Computed values

Calculations on the lithium platinum oxide Li4PtO4 (No. 87) with r2SCAN+rVV10 (remark: doubtful: a missing or small moment may come from starting with too little spin, or none) yield a computed band gap of 0.00 eV. When bulk EuIr2Si2 (I4/mmm) is measured, the band gap is 0 eV (a metal, no gap). Calculations on the (100) surface plane of europium iridium silicide EuIr2Si2 (No. 139) (4.1 Å film) with DFT (r2SCAN) yield a computed band gap of 0.00 eV. Calculations on the (010) surface plane of Co-Ga-Al compound Co6GaAl5 (No. 65) (6.0 Å film) with hybrid DFT (HSE06) yield a computed band gap of 0.00 eV. With HISS, we obtain for the Ni-Cu-Sn compound Ni2CuSn4 (No. 166) a computed band gap of 0.00 eV. Calculations on the GeHgRb2Se4(100) surface (No. 82) (11.6 Å film) with hybrid DFT (HSE06) yield a computed band gap of 2.20 eV. With DFT (PBEsol), we obtain for the (010) surface plane of manganese cobalt boride MnCoB2 (No. 26) (4.0 Å film) a computed band gap of 0.00 eV. With DFT (PBEsol), we obtain for the Ti-Pd compound TiPd7 (No. 139) a computed band gap of 0.00 eV. Calculations on the (100) surface plane of Zr-Ni-In compound Zr2Ni2In (No. 65) (7.8 Å film) with WC yield a computed band gap of 0.00 eV. With hybrid DFT (HSE06), we obtain for the Ni-In-Bi compound Ni2InBi3 (No. 132) a computed band gap of 0.00 eV. With r2SCAN+rVV10, we obtain for the Y-Sc-Ru-Ag compound YScRuAg (No. 99) a computed band gap of 0.00 eV. When bulk Zr2Ir (I4/mcm) is measured, the band gap is 0 eV (a metal, no gap). Calculations on the (101) surface plane of Zr-Ir compound Zr2Ir (No. 140) (10.6 Å film) with DFT (PBEsol) yield a computed band gap of 0.00 eV. Calculations on CdZn2O3 (Cc) with DFT (PBEsol) (remark: doubtful: the gap is so narrow that the bands may be crossed or inverted) yield a computed band gap of 0.10 eV. With hybrid DFT (HSE06), we obtain for the (010) surface of Ga3Al2P4Sb (Cm) (7.9 Å film) a computed band gap of 1.77 eV. With HSE06+D3(BJ), we obtain for the palladium nickel selenide Pd3NiSe8 (No. 12) a computed band gap of 0.00 eV. Calculations on the (100) surface plane of Zr-Au-Al compound Zr2AuAl2 (No. 127) (16.4 Å film) with WC yield a computed band gap of 0.00 eV. With r2SCAN+SOC, we obtain for the Br2CsI(11-20) surface (No. 166) (6.4 Å film) a computed band gap of 2.27 eV.